DFT results

formula	space group	case	lab value	theory	remark	theoretical maximum gap around the Fermi energy [eV]	theoretical HOMO-LUMO gap [eV]
ScPO4	I-4	Zn substituting for Sc, 1 in 4	undoped ScPO4 (I41/amd): band gap 7.2 eV	PBE	-	5.026	0.000
CdZn3S2Se2	P3m1	In substituting for Zn (site 1 of 3), 16.7% In	-	LDA	-	0.258	0.000
sulvanite Cu3NbS4	P-43m	-	-	optB88-vdW	-	1.639	1.639
MgCd2S2Se	No. 156	-	-	PBE	-	1.106	1.106
WO3	Pm-3m	neutral O vacancy, 32-atom cell	undoped WO3 (P21/c): band gap 2.7 eV	PBE	doubtful: the moment doesn't fit the electron count, so bands are partly filled on this k-mesh	0.581	0.000
Ga8Se7S	No. 1	-	-	PBE+D3(BJ)	-	0.842	0.842
Ga3Al4As4Sb3	Cm	Zn substituting for Al (site 3 of 4), 1 in 12	-	r2SCAN	-	0.740	0.000
SnSi4C5	Cm	neutral C vacancy (site 3 of 5), 30-atom cell	-	r2SCAN	-	0.813	0.000